DFT results

SnSb2Te4, sheet, +1.5% uniaxial strain in its plane, at right angles to a shortest lattice vector by PBE0@PBE -> electron affinity χ 3.94 eV
ordered CuIn<sub>0.5</sub>Ga<sub>0.5</sub>O<sub>2</sub> [#164] by MACE-MPA-0 (machine-learned potential) -> volume per atom 12.9 A^3/atom
zinc-blende aluminium phosphide [#216] by GLLB-SC -> electron effective mass m* 0.34 m0
scandium tantalate (ScTaO<sub>4</sub>) [#36] by revTPSS -> electron effective mass m* 1.92 m0
GeBi<sub>2</sub>Te<sub>4</sub>, 2D form by DFT (PBE) (remark: doubtful) -> ionization energy 5.15 eV
BaAgAs [#194], uniaxial strain ∥ [0001]: -1.5% by DFT (PBE) -> lattice parameter along the a axis 4.673 angstrom, lattice parameter c 8.958 angstrom, mass density 6.277 g/cm3, mean nearest-neighbour distance 2.967 angstrom, shortest As nearest-neighbour distance 2.698 angstrom, longest As–neighbour distance in the first coordination sphere 2.698 angstrom; vs expt.: unstrained BaAgAs (P63/mmc): a = 4.613, c = 8.896 Å (diffraction)
SnNiBO4 [Cmce] by PBE+U -> lattice parameter along the a axis 11.13 angstrom, unit-cell parameter b 8.965 angstrom, lattice parameter c 6.466 angstrom
YAlN<sub>2</sub> [#123] by DFT (PBE) -> electron effective mass m* 0.10 m0
Fe6GeSi [P4/mmm], -2% biaxial strain in the (001) plane by SevenNet-0 (machine-learned potential) -> volume per atom 11.6 A^3/atom
ordered Na<sub>0.5</sub>Li<sub>0.5</sub>TaO<sub>3</sub> [#146] by SevenNet-l3i5 (machine-learned potential) -> shear modulus (VRH average) 65.16 GPa, Young's modulus (Voigt–Reuss–Hill average) 161.7 GPa, elastic stiffness c11 194.2 GPa, elastic stiffness c12 45.54 GPa, elastic stiffness c13 63.46 GPa, elastic stiffness c33 204.2 GPa
NaMnVF<sub>6</sub> [#102], ε<sub>biax</sub> = +1% in the (001) plane by DFT-LDA -> total magnetic moment per atom 0.78 μB per atom
Mo6SnAs [Pm-3] by PET-OMAD-S (machine-learned potential) -> volume per atom 15.5 A^3/atom
Y<sub>2</sub>Co<sub>2</sub>AlAs [#99] by PET-OMat-S (machine-learned potential) -> volume per atom 18.6 A^3/atom
GeSi3 [Pmc21], +4.5% shear strain between [001] and [100] by DFT (PBEsol) (remark: doubtful: the gap is so narrow that the bands may be crossed or inverted) -> calculated minimum direct band gap 0.216 eV
alpha-cesium tin triiodide [#221], uniaxial strain ∥ [001]: +2% by GW (G0W0 from PBE) -> calculated band gap E<sub>g</sub> 0.78 eV
Mn<sub>6</sub>TaPtN<sub>2</sub> [#123] by LAK -> DOS within ~0.2 eV of E<sub>F</sub> 0.431 states/eV per atom, spin polarisation near the Fermi level 3.79 %, largest single-site spin moment (m<sub>max</sub>) 3.598 Bohr magnetons
Li<sub>2</sub>AuGa [#216] by DFT (PBEsol) -> DOS within ~0.2 eV of E<sub>F</sub> 0.295 states/eV per atom, mean carrier speed at the Fermi energy 10.39 10⁵ m/s
δ′-niobium mononitride [#194], uniaxial strain ∥ [0001]: +1.6% by DFT (PBEsol) -> lowest Γ-point phonon frequency excluding acoustic modes (imaginary reported as negative) 176.2 1/cm
GaAlS3 [Cm] by SCAN (remark: doubtful) -> orientationally averaged effective hole mass (harmonic average) 1.084 m0
Ce<sub>2</sub>SnO<sub>6</sub> [#164] by PET-OMat-S (machine-learned potential) -> volume per atom 12.9 A^3/atom
Cr<sub>2</sub>MoN<sub>3</sub> [#71] by DFT (PBEsol) -> total magnetic moment per atom 0.76 μB per atom
Co [Fm-3m] by DFT (PBEsol) -> bulk elastic modulus 250 GPa; vs expt.: bulk modulus 182 GPa (300 K)
NaCoZrF<sub>7</sub> [#63] by PBE+U -> largest single-site spin moment (m<sub>max</sub>) 2.800 Bohr magnetons
tungsten mononitride (WN) [#194] by PET-OMat-S (machine-learned potential) -> θ<sub>D</sub>^el 437.4 K
ScGaAlN3 [P3m1] by DFT (PBE) -> calculated minimum direct band gap 2.016 eV
InGa3Al2Sb6 [Cm], -2.4% uniaxial strain along [010] by DFT (PBEsol) (remark: doubtful: the gap is so narrow that the bands may be crossed or inverted) -> calculated minimum direct band gap 0.096 eV
VW<sub>2</sub>MoSi<sub>8</sub> [#10] by DFT (PBE) -> volume per atom 13.5 A^3/atom
rock-salt indium monoselenide [#225] by DFT (PBEsol) -> bulk elastic modulus 60 GPa; vs expt.: bulk modulus 51.2 GPa (rock-salt, high-pressure phase, equation of state extrapolated to zero pressure, powder XRD)
zinc-blende ZnSe [F-43m], -2.25% biaxial strain in the (110) plane by DFT (PBEsol) -> energy difference ΔE with respect to the unstrained lattice 9.081 meV/atom, average of the two in-plane principal stresses (tension taken as positive) -2.762 GPa
GaIn<sub>5</sub>N<sub>6</sub> [#8] by DFT (PBE) -> mass density 6.574 g/cm3, mean nearest-neighbour distance 2.110 angstrom, lattice parameter along the a axis 12.94 angstrom, unit-cell parameter b 3.516 angstrom, lattice parameter c 8.368 angstrom, lattice angle β of the conventional cell 105.0 deg
antifluorite rubidium sulphide, ε<sub>biax</sub> = -2% in the (001) plane by DFT (PBEsol) -> calculated band gap E<sub>g</sub> 1.94 eV
orthorhombic germanium monosulfide [#62], uniaxial strain ∥ [010]: +2% by HSE06@PBE -> calculated minimum direct band gap 1.857 eV; vs expt.: unstrained GeS (Pnma): smallest direct gap 1.6 eV (single crystal, room-temperature absorption)